Simulation summary

At the rVV10 level, orthorhombic C₆H₃I₃ (space group No. 19) shows a frequency of the lowest Γ-point optical mode (negative values denote imaginary frequencies) of 19.52 cm-1.
According to MACE-MPA-0 (machine-learned potential), CdCu2O3 (space group Cmmm) has a frequency of the lowest Γ-point optical mode (negative values denote imaginary frequencies) of -157.3 cm-1.
At the BEEF-vdW level, tetragonal WCo₂Ni (space group No. 123) shows a frequency of the lowest Γ-point optical mode (negative values denote imaginary frequencies) of 130.9 cm-1.
According to SevenNet-0 (machine-learned potential), W2CoPt4Cu (space group P4/mmm) has a frequency of the lowest Γ-point optical mode (negative values denote imaginary frequencies) of 42.11 cm-1.
According to PET-OMat-S (machine-learned potential), hexagonal TaCu₅ (space group No. 189) has a frequency of the lowest Γ-point optical mode (negative values denote imaginary frequencies) of 98.88 cm-1.
At the PET-OMat-S (machine-learned potential) level, monoclinic BaGe₃Te₄ (space group No. 6) shows a frequency of the lowest Γ-point optical mode (negative values denote imaginary frequencies) of 25.02 cm-1.
At the MACE-MPA-0 (machine-learned potential) level, rhombohedral Ta₂MoCo₉ (space group No. 160) shows a frequency of the lowest Γ-point optical mode (negative values denote imaginary frequencies) of 85.10 cm-1.
According to MACE-MPA-0 (machine-learned potential), tetragonal CsNa₂SbSe₄ (space group No. 121) has a frequency of the lowest Γ-point optical mode (negative values denote imaginary frequencies) of 37.80 cm-1.
At the PET-MAD-S 1.6 (machine-learned potential) level, tetragonal CaCuAs (space group No. 129) shows a frequency of the lowest Γ-point optical mode (negative values denote imaginary frequencies) of 70.20 cm-1.
At the PET-MAD-S 1.6 (machine-learned potential) level, orthorhombic La₂SbTe (space group No. 67) shows a frequency of the lowest Γ-point optical mode (negative values denote imaginary frequencies) of 32.25 cm-1.
According to DFT (PBEsol), orthorhombic In₂AlP₃ (space group No. 44) has a frequency of the lowest Γ-point optical mode (negative values denote imaginary frequencies) of 66.75 cm-1.
At the GFN1-xTB (tight binding) level, trigonal SiBi₄Te₇ (space group No. 164) shows a frequency of the lowest Γ-point optical mode (negative values denote imaginary frequencies) of -190.8 cm-1.
At the r2SCAN meta-GGA level, orthorhombic HfTi₂B₄ (space group No. 71) shows a frequency of the lowest Γ-point optical mode (negative values denote imaginary frequencies) of 209.4 cm-1.
At the PET-OMat-S (machine-learned potential) level, tetragonal LaRuVSi₂ (space group No. 119) shows a frequency of the lowest Γ-point optical mode (negative values denote imaginary frequencies) of 81.19 cm-1.
At the HSE06 hybrid DFT level, cubic PdAgZnGa (space group No. 216) shows a frequency of the lowest Γ-point optical mode (negative values denote imaginary frequencies) of 102.6 cm-1.
At the SevenNet-0 (machine-learned potential) level, Sc2CrAg (space group P4/mmm) shows a frequency of the lowest Γ-point optical mode (negative values denote imaginary frequencies) of 101.0 cm-1.
At the DFT (PBEsol) level, cubic Ir₃Ge (space group No. 221) shows a frequency of the lowest Γ-point optical mode (negative values denote imaginary frequencies) of 56.03 cm-1.
At the AM05 level, tetragonal CuGaBr₄ (space group No. 82) shows a frequency of the lowest Γ-point optical mode (negative values denote imaginary frequencies) of 35.72 cm-1.
At the DFT (PBEsol) level, orthorhombic Rh₆ZnPt (space group No. 65) shows a frequency of the lowest Γ-point optical mode (negative values denote imaginary frequencies) of 116.2 cm-1.
At the SOGGA level, InSbS2 (space group C2/m) shows a frequency of the lowest Γ-point optical mode (negative values denote imaginary frequencies) of -52.83 cm-1.
According to SevenNet-l3i5 (machine-learned potential), rhombohedral Cd₇HgS₇Se (space group No. 160) has a frequency of the lowest Γ-point optical mode (negative values denote imaginary frequencies) of 17.20 cm-1.
At the MACE-MPA-0 (machine-learned potential) level, tetragonal InYPd₅AsP (space group No. 99) shows a frequency of the lowest Γ-point optical mode (negative values denote imaginary frequencies) of 56.36 cm-1.
At the PET-OMat-S (machine-learned potential) level, orthorhombic PtCo₅Al₆ (space group No. 65) shows a frequency of the lowest Γ-point optical mode (negative values denote imaginary frequencies) of 115.6 cm-1.
At the MACE-MPA-0 (machine-learned potential) level, tetragonal Fe₃Co₄ (space group No. 139) shows a frequency of the lowest Γ-point optical mode (negative values denote imaginary frequencies) of 123.5 cm-1.
At the DFT-LDA level, a 2D form of CdBr₂ (-1% uniaxial strain in its plane, at right angles to a shortest lattice vector) shows a frequency of the lowest Γ-point optical mode (negative values denote imaginary frequencies) of 79.95 cm-1.
At the CHGNet 0.3.0 (machine-learned potential) level, L10 NiFe (space group P4/mmm) (+1.5% uniaxial strain along [110]) shows a frequency of the lowest Γ-point optical mode (negative values denote imaginary frequencies) of 130.0 cm-1.
According to DFT (PBEsol), TiVO3 (space group Pm-3m) (remark: not the ground state) has a frequency of the lowest Γ-point optical mode (negative values denote imaginary frequencies) of -182.6 cm-1.
As measured, unstrained NaF (Fm-3m) has an electronic permittivity of 1.74 and a refractive index of 1.32. According to DFT (PBEsol), rock-salt NaF (-0.8% biaxial strain in the (001) plane) has a frequency of the lowest Γ-point optical mode (negative values denote imaginary frequencies) of 235.1 cm-1, an average high-frequency dielectric constant of 1.886, a static refractive index n(0) averaged over directions of 1.373 and an extraordinary minus ordinary refractive index of 0.002.
According to PET-OMAD-S (machine-learned potential), trigonal In₃AlAs₂Sb₂ (space group No. 156) has a frequency of the lowest Γ-point optical mode (negative values denote imaginary frequencies) of 28.59 cm-1.
At the DFT (PBEsol) level, tetragonal LaCo₂Ga₂ (space group No. 129) shows a frequency of the lowest Γ-point optical mode (negative values denote imaginary frequencies) of 60.94 cm-1.
At the PET-OMat-S (machine-learned potential) level, hexagonal Hf₆MnAs₂ (space group No. 189) shows a frequency of the lowest Γ-point optical mode (negative values denote imaginary frequencies) of 76.21 cm-1.
At the PET-OMat-S (machine-learned potential) level, In2Ge (space group Fm-3m) shows a frequency of the lowest Γ-point optical mode (negative values denote imaginary frequencies) of 87.70 cm-1.